Calculated properties

r2SCAN run on Ti2ReTc5 [R-3m, #166] finished: net magnetic moment μ = 0.00 Bohr magnetons per atom
r2SCAN run on Ti2Cd [I4/mmm, #139] finished: volume per atom = 18.2 Å3/atom; vs experiment: volume = 18.36 Å³/atom (diffraction)
r2SCAN with independent particles and HSE06's gap, where absorption reaches 1 per μm run on B3AsSe6 [R-3, #148] (remark: by direct transitions alone, 0.15 eV above the indirect gap) finished: threshold energy hν for an absorption coefficient of 1 per micron = 3.44 eV
r2SCAN+rVV10 run on yttrium metaborate (YB3O6) [Pca21, #29] (remark: without LO-TO splitting) finished: maximum zone-center phonon frequency (no LO-TO splitting) = 1336 cm⁻¹
PBEsol, from the optical spectrum run on BaPtP [P213, #198], wavelength: 532, thickness: 10 finished: intraband plasma frequency = 1.75 eV
r2SCAN with independent particles and HSE06's gap, at 589 nm run on Ag2WO4 [P1], gap: HSE06, wavelength: 589, thickness: 500 finished: refractive index at 589 nm (for photon energies below the direct gap) = 2.25, optical birefringence at λ = 589 nm (provided ħω is below the direct bandgap) = 0.055
r2SCAN run on K3AuGe4 [Pmmn, #59] finished: enthalpy of formation = -0.32 eV/atom
r2SCAN run on Cu2SbAsS4 [P21/c, #14] finished: net magnetic moment μ = 0.00 Bohr magnetons per atom
r2SCAN+rVV10 run on magnesium antimonate (MgSb2O6) [P42/mnm, #136] finished: frequency of the lowest Γ-point optical mode = 114 cm⁻¹, max. Gamma-point phonon frequency (incl. LO/TO splitting) = 807 cm⁻¹
r2SCAN run on NaScMo2O8 [P-3m1, #164] finished: calculated band-gap energy = 4.11 eV
r2SCAN run on Rb2LiScF6 [P4/mmm] finished: density ρ = 3.81 g/cc, signed distance to the hull of all other phases (positive above) = 51 meV atom⁻¹, energy of cohesion = 4.79 eV/atom
PBEsol with the coupling to phonons run on Li7Rh [Fm-3m, #225] finished: Sommerfeld coefficient = 10.99 mJ/(mol K²)
r2SCAN+rVV10 run on CaPdH2 [P4/mmm, #123] finished: calculated band-gap energy = 0.00 eV
r2SCAN run on Na2TaSbO6 [P21/m, #11] finished: static k value = 29.0
r2SCAN run on LiPtH2 [R-3m] finished: electron-phonon resistivity at 300 K along the direction of highest conductivity = 2.99 μΩ-cm, ρ_max/ρ_min over crystal directions = 182.90, ρ_ph(77 K) from Ziman's formula with r2SCAN = 0.80 μΩ-cm, phonon-limited (1/ρ)(dρ/dT) at T = 300 K from r2SCAN = 0.36 % per K, r2SCAN Drude scattering time τ at 300 K = 34.7 fs, plasma energy ħω_p (r2SCAN) = 5.61 eV
r2SCAN+rVV10 run on cubic cesium europium chloride finished: volume per atom = 34.8 Å3/atom
r2SCAN+rVV10 run on Ta7B4C4 [Immm] finished: maximum plasma frequency over all directions = 4.82 eV, ħω_p,max − ħω_p,min = 2.96 eV
r2SCAN run on Ca4GeO6 [R-3c] finished: calculated band-gap energy = 4.28 eV
r2SCAN+rVV10 run on CaHf2N3 [P-3m1] finished: photon-energy span of the optically clear window above the lowest-lying plasmon mode = 0.84 eV, bandwidth of hyperbolic dispersion = 0.22 eV, C* = 32, color coordinate L* = 46, a* (redness/greenness) = 32, CIELAB yellow-blue coordinate b* = 3
r2SCAN run on lithium trisilicate (Li2Si3O7) [Pbcm, #57] finished: ε_∞ = 2.37
isotropic Eliashberg theory in PBEsol run on ZrTiAs [I4/mmm, #139] finished: superconducting critical temperature T_c from the isotropic Eliashberg equations = 0.0 K
an optimally tuned hybrid (PBE-based, with a spin-orbit correction) run on mercurous tungstate (Hg2WO4) [C2/c, #15] finished: calculated band gap indirectness (E_dir − E_g) from the optimally tuned hybrid = 0.79 eV
the Bethe-Salpeter equation (on r2SCAN's bands) run on alumotantite (aluminum tantalate) finished: total oscillator strength f_tot of the first bright exciton = 2.24 per nm³, exciton singlet–triplet splitting = 106.4 meV, polarization-maximized oscillator strength of the lowest bright excitonic transition = 6.7 per nm³, BSE-calculated electron–hole binding energy of the lowest-lying spin-singlet exciton = 0.587 eV, energy of the first bright exciton relative to the lowest singlet exciton = 22 meV, energy of the first non-dark singlet exciton relative to the lowest singlet = 22 meV
r2SCAN run on NaAgWSe4 [I222, #23] finished: CBM effective mass = 0.92 m_0